DFT results

DFT (LDA) predicts that ZnO (P3m1) (+2.4% uniaxial strain along [11-20], other dimensions held) has an electron effective mass of 0.14 m0. In experiments on unstrained ZnO (P63mc), the electron mass is 0.26 m_e.
DFT-r2SCAN predicts that tungsten boride (W$_{2}$B) (I4/mcm) has a mean atomic volume of 12.3 A^3/atom. In the lab, it shows a volume of 12.26 Å³/atom (diffraction).
DFT-PBEsol predicts that Na$_{2}$FeC$_{5}$N$_{6}$H$_{4}$O$_{3}$ (Pnnm) (-3% biaxial strain in the (001) plane) has a lowest zone-centre optic mode frequency (negative when imaginary) of -36.22 cm-1, a mean electronic dielectric constant ε$_{∞}$ of 2.614 and a static refractive index n(0) averaged over directions of 1.617. In experiments on unstrained Na2FeC5N6H4O3 (orthorhombic, Pnnm), the refractive index is 1.575 (at 589 nm, middle principal value).
PET-OMat-S (machine-learned potential) gives the Nb-Mn-Ru compound Nb$_{5}$Mn$_{4}$Ru (P4/mmm) (+2% biaxial strain in the (001) plane) a mean atomic volume of 15.2 A^3/atom.
DFT-r2SCAN gives strontium rhodium bromide (SrRhBr$_{6}$) (R$\bar{3}$m) (remark: doubtful: it includes the strain energy of another functional's geometry) a heat of formation of -1.19 eV atom⁻¹.
DFT (LDA) gives Au$_{2}$ClF$_{3}$ (C2) an electronic density of states near the Fermi level (within about 0.2 eV) of 0.324 states/eV per atom.
DFT-PBEsol predicts that inverse Heusler Mn2CoSi (F-43m) has a mean atomic volume of 10.8 A^3/atom.
PBEsol+SOC predicts that the Rh-Co-Bi compound Rh$_{2}$CoBi (I4/mmm) (spins parallel) has an electronic density of states near the Fermi level (within about 0.4 eV) of 0.865 states/eV per atom, a largest local spin magnetic moment μ$_{spin}$ of 1.635 μ_B and a maximum absolute local orbital moment of 0.098 μ_B.
MACE-MPA-0 (machine-learned potential) predicts that CoAl6Ge2 (P-6) has a mean atomic volume of 16.5 A^3/atom.
BLYP predicts that LaYNi2Ge4 (Amm2) (+0.75% biaxial strain in the (001) plane) has a calculated VBM–CBM gap of 0.00 eV.
DFT-PBEsol predicts that triclinic Zn4Cd6SeSTe8 (P1) (+1% isotropic strain within the (001) plane) has a direction-averaged hole mass m$_{h}$ (harmonic mean) of 0.168 m0, an E$_{strain}$ of 1.022 meV per atom and an average in-plane stress (tensile positive) of 0.620 GPa.
DFT-PBEsol gives CdHgZn6Te8 (Cm) (+3% uniaxial strain along [010]) a mean atomic volume of 29.8 A^3/atom.
PBE0 predicts that Li2InGaS4 (I-42m) has a calculated minimum direct band gap of 3.848 eV and a median of the energy distribution of optical transitions of 8.381 eV.
r²SCAN+D3(BJ) gives C$_{6}$H$_{5}$N$_{3}$OS (P2$_{1}$) (at 4 GPa) a lowest zone-centre optic mode frequency (negative when imaginary) of 27.60 cm-1.
DFT-HSE06 predicts that CaSiF6 (R-3) (remark: doubtful: it relaxed to a cell whose proportions differ from the given one's by over 8%) has a calculated minimum direct band gap of 9.776 eV, a direction-averaged hole mass m$_{h}$ (harmonic mean) of 7.230 m0 and a median of the energy distribution of optical transitions of 20.15 eV.
CAM-B3LYP predicts that HfS2Br2 (C2/m) has a calculated minimum direct band gap of 5.533 eV.
PBEsol+DMFT predicts that the Ti-Ag compound TiAg (P4/mmm) has a largest paramagnetic-state d-shell local moment at long times of 0.454 μ_B, a maximum equal-time d-shell moment of 1.743 μ_B and a quasiparticle mass enhancement factor m*/m$_{b}$ of 1.417.
DFT-PBEsol gives Al$_{6}$InP$_{6}$Sb (R3m) a mean atomic volume of 22.2 A^3/atom.
DFT-HSE06 predicts that YSi2 (C2/m) has a mean atomic volume of 19.6 A^3/atom. Experimentally, YSi2 (P6/mmm) has a volume of 17.53 Å³/atom (diffraction).
DFT-PBEsol predicts that YSc2In2N5 (R3m) (+1.5% uniaxial strain along [0001]) has a mean atomic volume of 12.5 A^3/atom.
mBEEF predicts that Pb2CdSnTe4 (Cccm) has an electronic density of states near the Fermi level (within about 0.4 eV) of 0.092 states/eV per atom.
optPBE-vdW gives europium cobalt phosphide (EuCo$_{4}$P$_{3}$) (P4/mmm) (on the lattice of EuCu4P3) a magnetic moment per atom of 1.01 μB per atom.
r²SCAN+D3(BJ) predicts that PdO$_{2}$F$_{5}$ (P1) (at 0.5 GPa) (remark: doubtful) has a refractive index at a wavelength of 589 nm of 1.780 and an imaginary refractive index (589 nm) of 0.717.
PET-OMAD-S (machine-learned potential) predicts that Pb$_{6}$S$_{2}$SeTe$_{3}$ (Pmmm) has a heat of formation of -0.40 eV atom⁻¹.